Calculated properties

Crystal & Space group & System & experiment & Method & Remark & Result \\
\hline
zirconium nickel silicide ZrNi₂Si₂ & I4/mmm, no. 139 & - & - & DFT (r2SCAN) & - & calculated E_gap 0.0 eV \\
LuCuSi & P63/mmc & - & - & DFT (r2SCAN) & - & incompressibility 102 GPa \\
Hg₃AsSeI & P3, no. 143 & - & - & r2SCAN+rVV10 & - & mass per unit volume 7.98 g/cm^3; cohesive energy 1.75 eV atom⁻¹ \\
KSrSb & P4/nmm & - & - & optB86b-vdW & - & volume 43 Å^3/atom \\
Co₃InSn₂ intermetallic & P6/mmm, no. 191 & - & - & DFT (r2SCAN) & - & largest local moment 1.20 Bohr magnetons; μ_0M_s 0.00 T; absolute spin polarisation at the Fermi level 0.0 %; lowest energy among non-FM spin configurations, referenced to FM -55.2 meV per magnetic atom \\
Na₂OsSbO₆ & P1̄, no. 2 & - & - & DFT (r2SCAN) & - & mass per unit volume 6.65 g/cm^3; energy above the convex hull of competing phases 60 meV/atom; cohesive energy 4.54 eV atom⁻¹ \\
copper magnesium zirconium oxide Cu₂MgZrO₄ & C2/m, no. 12 & - & - & an optimally tuned hybrid (PBE-based, with a spin-orbit correction) & - & calculated energy difference ΔEg between the smallest direct and fundamental band gaps using the optimally tuned (OT) hybrid 0.07 eV \\
cubic perovskite potassium nickel trifluoride & - & - & ordered moment 2.2 μB (perovskite, for Ni) & r2SCAN+U & - & largest local moment 1.74 Bohr magnetons; μ_0M_s 0.00 T; lowest energy among non-FM spin configurations, referenced to FM -72 meV per magnetic atom \\
francium tin sulfide Fr₄Sn₂S₅ & Cm, no. 8 & - & - & DFT (r2SCAN) & - & mass per unit volume 4.73 g/cm^3; energy above the convex hull of competing phases 13 meV/atom \\
CuAu₇ intermetallic & Im3̄m, no. 229 & - & - & DFT (r2SCAN) & - & enthalpy of formation 0.0 eV atom⁻¹ \\
LaSbSe & Pnma, no. 62 & - & - & hybrid DFT (HSE06) & - & calculated E_gap 0.6 eV \\
antimony sulfide & Pnn2, no. 34 & - & Sb2S3 (Pnma): volume 24.16 Å³/atom (diffraction) & DFT (r2SCAN) & - & volume 28 Å^3/atom \\
ZnMn₂OF₄ & Imm2, no. 44 & - & - & a study of an altermagnet's splitting in HSE06 (with r2SCAN+U's k-mesh correction) & from a coarse k-mesh & HSE06 mean altermagnetic band splitting 0.028 eV \\
Eu₂H₂(BH₄)Br & Pmm2, no. 25 & - & - & DFT (r2SCAN) & - & volume 13 Å^3/atom \\
manganese tantalum oxide Mn₄Ta₂O₉ & P3̄c1, no. 165 & - & - & DFT (r2SCAN) & - & volume 12 Å^3/atom \\
C14 TiCr2 & P63/mmc & - & volume 14.05 Å³/atom (diffraction) & DFT (r2SCAN) & - & volume 13 Å^3/atom \\
SrMnHf2O6 & Pmc21 & - & - & DFT (r2SCAN) & - & volume 13 Å^3/atom \\
RhSn intermetallic & P2₁3, no. 198 & - & - & DFT (r2SCAN) & - & incompressibility 160 GPa \\
Au₅S₂Br & Cmme, no. 67 & - & - & hybrid DFT (HSE06) & - & calculated lowest direct bandgap 2.55 eV \\
KMnO4 & Pnma & - & volume 16.20 Å³/atom (diffraction) & DFT (r2SCAN) & - & volume 15 Å^3/atom \\
Gd₂OCl₄ & P2₁/m, no. 11 & - & - & DFT (r2SCAN) & - & largest local moment 6.88 Bohr magnetons; μ_0M_s 0.00 T; lowest energy among non-FM spin configurations, referenced to FM -2 meV per magnetic atom \\
CaSn2P2 & P63/mmc & - & - & hybrid DFT (HSE06) & - & calculated E_gap 0.7 eV \\
palladium thallium boride Pd₆Tl₂B & P4/mmm, no. 123 & - & - & the RPA on formation and cohesion (on PBEsol's orbitals) & - & RPA cohesive energy 3.72 eV atom⁻¹; RPA formation energy -0.28 eV atom⁻¹ \\
Li17Sr2 & R-3m & element: Sr & - & a learned potential, harmonic, on a structure that the potential relaxed and DFT didn't & - & minimum optical mode frequency at Γ from a machine-learning force field (MLFF, imaginary modes negative) 61 1/cm; MLIP highest zone-center phonon frequency without the non-analytical correction 350 1/cm; lowest vibrational wavenumber among modes that double the unit cell (machine-learned force field, negative when imaginary) 48 1/cm; most negative phonon frequency (MLIP, 0 if no imaginary modes) 0 1/cm; highest phonon wavenumber calculated with a machine-learning force field 358 1/cm; average phonon frequency from a machine-learning interatomic potential 200 1/cm \\
gallium aluminum nitride GaAlN₂ & R3̄m, no. 166 & - & - & DFT (r2SCAN) & - & magnetic moment 0.0 μ_B/atom \\
TaMoO4 & P-1 & - & - & DFT (r2SCAN) & - & magnetic moment 0.0 μ_B/atom \\
zinc beryllium oxide ZnBe₄O₅ & I4̄, no. 82 & - & - & r2SCANh & - & calculated E_gap 6.7 eV \\
NdRh2Si2 & I4/mmm & - & - & DFT (r2SCAN) & - & mass per unit volume 7.95 g/cm^3; energy above the convex hull of competing phases -88 meV/atom; total density of states (TDOS) at EF 0.49 per eV per atom \\
MnNi2Pt & P4/mmm & - & - & DFT (r2SCAN) & - & largest local moment 3.73 Bohr magnetons; μ_0M_s 1.26 T; absolute spin polarisation at the Fermi level 16 % \\
Fe₆Ge₂B & P6̄2m, no. 189 & - & - & DFT (r2SCAN) & - & enthalpy of formation -0.1 eV atom⁻¹ \\
strontium bismuth uranium telluride Sr₂BiUTe₂ & C2/m, no. 12 & - & - & DFT (PBE) & - & calculated E_gap 0.0 eV \\
HfSCl & Pmmn & no spin & - & r2SCAN+rVV10 & - & volume 22 Å^3/atom \\